Computed values

Task: estimate the r2SCAN meta-GGA result for Al1 Nb1 (P63/mmc) (remark: without LO-TO splitting).
Answer: maximum zone-center phonon frequency (no LO-TO splitting) 345 1/cm

Q: What does HSE12 give for Fe2 Mn1 S4 (C2/m) (remark: doubtful: the cells may be in different spin or electronic states, so their differences needn't come from the stated change)?
A: The highest spin moment of any atom is 2.280 μ_B.

Task: estimate the r2SCAN meta-GGA result for LiNbCu4 (F-43m).
Answer: heat of formation 0.14 eV atom⁻¹

In the lab, AgGaSe2 (I-42d) shows a volume of 24.42 Å³/atom (diffraction).
Q: What does HSE06 hybrid DFT give for silver gallium diselenide (AgGaSe2) (P3m1)?
A: The average volume per atom is 22.0 Å^3/atom.

Task: estimate the r2SCAN meta-GGA result for MgGaAlO4 (R3m).
Answer: average volume per atom 10.1 Å^3/atom

Q: What does BLYP give for Hf1 Sn1 W1 (I4/mmm)?
A: The calculated bandgap is 0.00 eV.

Measurements on ZnTe (P63mc) find a band gap of 2.3 eV (nanostructure, micro-photoluminescence of single nanowires at room temperature).
Q: What does r2SCAN meta-GGA give for wurtzite zinc telluride (P63mc) (+0.75% biaxial strain in the (10-10) plane)?
A: The calculated smallest direct gap is 1.724 eV.

Task: estimate the rVV10 result for Pt2 S1 Se5 Ta1 (P3m1) (at 1 GPa).
Answer: electronic DOS in a window of about ±0.2 eV centered on the Fermi energy 0.317 states/eV per atom

Task: estimate the GGA-PBEsol result for Ir6Cd3AlGa2 (Cmmm).
Answer: heat of formation -0.20 eV atom⁻¹

Task: estimate the GGA-PBEsol result for tungsten digermanide (WGe2) (I4/mmm) (+1.5% uniaxial strain along [100], other dimensions held) (remark: without LO-TO splitting).
Answer: maximum zone-center phonon frequency (no LO-TO splitting) 267 1/cm

Task: estimate the BEEF-vdW result for B2 Ti2 W1 (P4/mbm).
Answer: electronic DOS in a window of about ±0.2 eV centered on the Fermi energy 0.467 states/eV per atom

Q: What does optB88-vdW give for Ge1 La2 Mo1 O8 (I-4) (+0.8% biaxial strain in the (001) plane)?
A: The calculated smallest direct gap is 2.633 eV.

Q: What does r2SCAN meta-GGA give for Ba3 O9 Sc4 (R-3) (remark: doubtful)?
A: The electron effective mass m* is 2.03 m₀.

Task: estimate the HSE06 hybrid DFT result for Rh2Co3Ni (C2/m).
Answer: heat of formation -0.21 eV atom⁻¹

Q: What does HSE06 hybrid DFT give for Al1 Bi1 O3 (C2/m)?
A: The average volume per atom is 12.2 Å^3/atom.

Q: What does HSE06 hybrid DFT give for CaAg2Si2 (I4/mmm)?
A: The average volume per atom is 19.2 Å^3/atom.

Q: What does HSE06 hybrid DFT give for Al2 As3 B2 N1 (C2)?
A: The crystal density is 4.450 g/cm³, the avg. NN distance rNN is 1.881 angstrom, the lattice parameter a is 10.41 angstrom, the unit-cell edge length b is 5.021 angstrom, the c is 5.015 angstrom and the ∠(a, c) of the conventional cell is 116.5 °.

Task: estimate the r2SCAN meta-GGA result for Al3 Rh1 (Cmcm).
Answer: intrinsic resistivity at 300 K 11.6 μΩ cm

Task: estimate the r²SCAN+SOC result for Br6 K2 Lu1 Rb1 (R3).
Answer: heat of formation -2.15 eV atom⁻¹

Task: estimate the HSE06 hybrid DFT result for Cl1 O3 Sc1 Sr2 (P4/nmm) (-3% uniaxial strain along [110]).
Answer: calculated smallest direct gap 5.628 eV

Q: What does Stillinger-Weber (force field) give for wurtzite GaN (P63mc) (+6.75% shear strain between [1-100] and [11-20])?
A: The lowest optical-branch frequency at the BZ center (negative for an imaginary mode) is 168.1 1/cm.

Q: What does r²SCAN+D3(BJ)-ATM give for CaGaAlSe2S2 (P21) (-0.8% biaxial strain in the (010) plane)?
A: The calculated smallest direct gap is 1.734 eV.

Task: estimate the r²SCAN+rVV10 result for Cu1 Mg3 Zn2 (Cmmm).
Answer: electronic DOS in a window of about ±0.2 eV centered on the Fermi energy 0.272 states/eV per atom

Task: estimate the GGA-PBEsol result for Co1 Ir1 Nb1 Ru1 (Pmmm) (-1.6% biaxial strain in the (001) plane).
Answer: electronic DOS in a window of about ±0.2 eV centered on the Fermi energy 0.842 states/eV per atom, average band velocity magnitude at EF 4.101 10⁵ m/s, strain energy Es 10.32 meV/atom and direction-averaged in-plane stress σip (positive for tension) -7.675 GPa